YMn2Al3 (P6/mmm)
functional: PET-OMat-S (machine-learned potential)
formation energy: -0.31 eV per atom

GaAlN2 (Cm), -3.6% biaxial strain in the (100) plane
functional: DFT-PBE
volume: 10.6 Å³ per atom

Tl3BrI2 (P4/mmm)
functional: PET-OMAD-S (machine-learned potential)
bulk modulus: 22 GPa

Sb2Te3 (R-3m)
functional: DFT (LDA)
volume: 30.9 Å³ per atom
expt.: volume = 31.24 Å³/atom (diffraction)

MoSSe (P-6m2)
functional: HSE03
computed band gap: 0.98 eV
expt.: MoSSe (Janus 1H monolayer, P3m1): optical gap = 1.75 eV (monolayer, 77 K, photoluminescence)

InPS3 (C2/m), lattice parameters set to AgPS3 values
functional: rev-vdW-DF2
hole mass (harmonic mean over directions): 1.078 m_e

ReSSe (P-3m1)
functional: rev-vdW-DF2
density: 8.841 g/cm³
mean distance to the nearest neighbour: 2.444 Å
lattice constant a: 3.185 Å
lattice constant c: 12.71 Å
mean distance from the Re site to its 6 nearest neighbours: 2.482 Å

HgZn2O3 (P3m1)
functional: DFT-r2SCAN
formation energy: -1.13 eV per atom

cubic SrSnO3, at p = 4 GPa
functional: PBEsol0
computed band gap: 3.70 eV
expt.: SrSnO3 (perovskite, Pnma) at ambient pressure: optical gap = 4.06 eV

TiTaO4 (P-421m), -0.75% biaxial strain in the (001) plane
functional: AM05
density of states within about 0.4 eV of the Fermi level: 0.529 states/eV per atom
spin polarisation near the Fermi level: 44.03 %
largest spin moment on one atom: 0.639 μB
energy relative to the unstrained cell: 1.597 meV/atom
mean in-plane stress, positive in tension: -2.762 GPa

wurtzite ZnO, [11-20] axis strained uniaxially by +1.5%
functional: PET-OMat-S+D3(BJ) (machine-learned potential)
lowest optical phonon at the zone centre (negative if imaginary): 94.72 cm⁻¹

thortveitite-type In2Si2O7, +1% biaxial strain parallel to (001)
functional: DFT-PBEsol
computed smallest direct gap: 2.764 eV

CsKH6SnO6 (R3)
functional: DFT-PBE
remark: doubtful
hole mass (harmonic mean over directions): 3.724 m_e

ordered WSe1.25S0.75 (Cm), -1.2% biaxial strain parallel to (100)
functional: PBE+D3(BJ)
energy relative to the unstrained cell: 4.501 meV/atom
mean in-plane stress, positive in tension: -3.228 GPa

Hf2ZrNbO8 (Amm2)
functional: MACE-MPA-0 (machine-learned potential)
formation energy: -3.34 eV per atom

HgSO4 (Pmn21), lattice parameters set to CdSO4 values
functional: SevenNet-l3i5 (machine-learned potential)
shear modulus (Hill average): 18.44 GPa
Young's modulus (Hill average): 50.69 GPa